Computed values

Calculations on Cu6TaVTe8 (P-4m2) with DFT-PBEsol yield an elastic constant C13 of 20.84 GPa, an elastic constant C33 of 66.00 GPa, an elastic constant C44 of 22.21 GPa, a Poisson's ratio (Hill average) of 0.242, a longitudinal speed of sound in a polycrystal of 3.101 km/s and a transverse speed of sound in a polycrystal of 1.808 km/s.
Experimentally, unstrained SiS2 (I-42d) has a volume of 21.34 Å³/atom (diffraction). With DFT-r2SCAN, we obtain for tetragonal SiS2 (I-42d) ((001)-plane biaxial strain: +1.6%) a volume of 23 Å³/atom.
With PET-OMAD-S (machine-learned potential), we obtain for As2 In4 P1 Sb1 (I-4) (remark: without LO-TO splitting) a highest zone-center phonon of 292 cm-1.
Calculations on CoPt3Ni4 (P4/mmm) with DFT-r2SCAN yield a bulk modulus of 230 GPa.
Calculations on Ga2 In1 Se1 Te2 (Cm) with rev-vdW-DF2 (remark: doubtful: it includes the strain energy of another functional's geometry) yield a formation energy of -0.4 eV/atom.
Calculations on Cd2 Hg1 S4 Zn1 (P-42m) with PBEsol+U yield a volume of 23 Å³/atom.
With DFT-PBEsol, we obtain for Ge2 La1 Ni2 Zr1 (P-3m1) an elastic constant C33 of 159.5 GPa, an elastic constant C44 of 58.83 GPa, a Drude plasma energy (mean over directions) of 3.318 eV, a Drude plasma energy (in the basal plane) of 3.181 eV, a Drude plasma energy (along c) of 3.575 eV and a resistivity times mean free path, ρλ (mean over directions) of 17.17 10⁻¹⁶ Ω m².
With DFT-HSE06, we obtain for ordered Si0.5Ge0.5C (Ama2) a computed band gap of 0.0 eV.
Experimentally, GaS (P63/mmc) has a volume of 21.57 Å³/atom (diffraction). Calculations on beta-GaS with DFT (LDA) yield a volume of 21 Å³/atom.
Calculations on ordered MgSe0.2Te0.8 (I-4m2) with DFT-r2SCAN yield a volume of 32 Å³/atom.
With DFT-r2SCAN, we obtain for beta-PtO2 (-3% uniaxial deformation along [001]) a lowest optical phonon at the zone centre (negative if imaginary) of 176.7 cm⁻¹.
In experiments on unstrained CuInS2 (I-42d), the volume is 21.04 Å³/atom (diffraction). With DFT-HSE06, we obtain for CuAu-ordered CuInS2 (P-4m2) ((100)-plane biaxial strain: +1%) a volume of 22 Å³/atom.